DFT results

compound; space group; experimental value; theory; volume [Å³ per atom]
orthorhombic CsH2AsO4; -; volume = 15.72 Å³/atom (diffraction); r2SCAN+rVV10; 15.5
K2LiCrF6; Fm-3m; -; r2SCAN+rVV10; 12.2
RbLiP2S6; C2; -; DFT-r2SCAN; 27.3
BaSi2O2N2; No. 36; BaSi2O2N2 (Pbcn): volume = 13.27 Å³/atom (diffraction); DFT-r2SCAN; 13.3
BaCuP7; No. 4; -; DFT-r2SCAN; 25.3
NbRh2Zn; I4/mmm; -; DFT-r2SCAN; 14.6
BaSn; No. 63; volume = 38.53 Å³/atom (diffraction); r2SCAN+rVV10; 39.2
KNaSe; No. 62; volume = 28.00 Å³/atom (diffraction); DFT-r2SCAN; 28.0
LaRh2Ge2; No. 139; -; DFT-r2SCAN; 18.7
TcIrAl2; Fm-3m; -; DFT-r2SCAN; 13.6
CuReO4; No. 173; -; DFT-r2SCAN; 24.1
RbAg2NbS4; No. 40; -; r2SCAN+rVV10; 27.0